First-principles data

* HgZn4S3Se2 (I-4m2): PET-MAD-S 1.6 (machine-learned potential) bulk modulus K 66 GPa
* PtFe (R-3m): SevenNet-l3i5 (machine-learned potential) bulk modulus K 201 GPa [experimental value: PtFe (P4/mmm): bulk modulus = 208.1 GPa (293 K, electromagnetic acoustic resonance)]
* Ti3ZrC3 (Cmcm): r2SCAN bulk modulus K 204 GPa
* PdAgSn4 (P4/mmm): PBEsol bulk modulus K 78 GPa
* MnFeCoNi (Pmmm): PET-OMat-S (machine-learned potential) bulk modulus K 114 GPa
* Ge7Si2C (R3m): PET-OMat-S (machine-learned potential) bulk modulus K 70 GPa
* Mo4S7Te (P3m1): GFN1-xTB (tight binding) (remark: doubtful: it relaxed to a cell whose proportions differ from the given one's by over 8%) bulk modulus K 57 GPa
* La5As4Sb (R-3m): SevenNet-l3i5 (machine-learned potential) bulk modulus K 62 GPa
* Cd5SSeTe3 (Cm): PET-OMat-S (machine-learned potential) bulk modulus K 39 GPa
* TaCo2 (C2/m): EAM (force field) bulk modulus K 212 GPa
* CuAlSeS (P-4): PET-MAD-S 1.6 (machine-learned potential) bulk modulus K 74 GPa
* La4Ni6Rh2SiGe7 (I-42m): r2SCAN bulk modulus K 125 GPa
* YbIn2O4 (C2/m): PET-OMat-S (machine-learned potential) bulk modulus K 106 GPa
* KLaO2 (P63/mmc), at 10 GPa: PBEsol+D3(BJ) bulk modulus K 125 GPa
* TaCoIrNi (Pmmm): PBEsol bulk modulus K 284 GPa
* NpO2 (Fm-3m): PET-OMat-S (machine-learned potential) bulk modulus K 177 GPa [experimental value: bulk modulus = 200 GPa (fluorite, high-pressure X-ray diffraction)]
* KDyTe2 (R-3m): MACE-MPA-0 (machine-learned potential) bulk modulus K 29 GPa
* Lu3O4I (P4/mmm): PET-MAD-S 1.6 (machine-learned potential) bulk modulus K 82 GPa
* CdGaAsSe (R3m): PBEsol bulk modulus K 59 GPa
* TaNb2CN2 (P-3m1): MACE-MPA-0 (machine-learned potential) bulk modulus K 336 GPa
* SrCoSn2Ge (I4mm): PET-OMat-S (machine-learned potential) bulk modulus K 63 GPa
* TiVGe2Si2 (F222): PBEsol bulk modulus K 152 GPa
* Mg5Pt6Al (Immm): PBEsol bulk modulus K 148 GPa
* PdPt4Ni3 (I4/mmm): r2SCAN bulk modulus K 231 GPa